Computed values

| formula | symmetry | case | measured | functional | result |
|---|---|---|---|---|---|
| NaScAsH | P63mc | - | - | DFT-PBEsol | lowest zone-center optical phonon frequency (negative if imaginary) 71.88 1/cm |
| Co2CuSi2 | R3m | - | - | PET-OMat-S (machine-learned potential) | single-crystal elastic constant C44 48.80 GPa; ν (Hill average) 0.378; longitudinal wave speed c_L in a polycrystal 5.796 km/s; transverse acoustic velocity v_T in polycrystalline form 2.566 km/s; θ_D from the mean sound velocity 384.9 K |
| URb2O4 | Cmmm | - | - | r2SCAN50 | computed min. direct gap 7.751 eV |
| FeBaO2H | P4/mmm | parallel magnetic moments | - | DFT-HSE06 | magnetic moment 1.00 μB/atom |
| Ga2NAs | R3m | ε_biax = +1.6% in the (0001) plane | - | DFT-r2SCAN | atomic volume 17.2 Å³ per atom |
| NiTaTiSi5 | P4/mmm | - | - | DFT-r2SCAN | N(E) within ~0.2 eV of E_F 0.580 states/eV per atom |
| Al4InP4As | I-4 | - | - | DFT (LDA) | E_f -0.51 eV atom⁻¹ |
| LaAuTe2 | Pc | - | - | MACE-MPA-0+D3(BJ) (machine-learned potential) | E_f -0.82 eV atom⁻¹ |
| Nb3Ga4 | Immm | - | - | rMS-RPBEl | E_f -0.26 eV atom⁻¹ |
| Mo2As3 | C2/m | -1% [001] uniaxial strain | Mo2As3 (C2/m): b = 3.235, c = 9.643 Å (quoted from ICSD 43184, on the paper's own axes) | DFT-r2SCAN | unit-cell edge length a 13.30 Å; cell length b 3.298 Å; unit cell dimension c 9.567 Å; density 7.977 g cm⁻³; average nearest-neighbour interatomic distance 2.506 Å; minimum distance from As to its nearest neighbors 2.471 Å |
| Bi2OsLiO6 | R3 | - | - | DFT-PBEsol | computed band gap E_g 0.00 eV |
| Ni2SiO4 spinel | - | -0.5% [111] uniaxial strain | unstrained Ni2SiO4 (Pnma): ordered moment = 2.03 μB (for Ni, 2 K, neutron powder diffraction) | r2SCANh | largest local magnetic moment (spin contribution) 1.705 μB |